Computed values

Q: What does r2SCAN+rVV10 give for 12R-lead(II) iodide?
A: The atomic volume is 42.7 Å^3/atom.
In experiments on it, the volume is 41.84 Å³/atom (diffraction).

Task: estimate the r2SCAN+rVV10 result for Sn4In8Cd3RuAs16 in I-4m2.
Answer: modulus of rigidity 24 GPa and modulus of elasticity in tension 65 GPa

Task: estimate the HSEsol result for Pb7MgSn24Te32 in R3m.
Answer: density 6.94 g/cm3 and energy relative to competing phases 5 meV atom⁻¹

Q: What does r2SCANh give for V3HfO9 in Cc (remark: the magnetic order is undecided)?
A: The maximum local magnetic moment is 0.62 μ_B, the magnetization is 0.05 T and the energy gain of the FM state over the most stable alternative spin configuration is 0.0 meV per magnetic atom.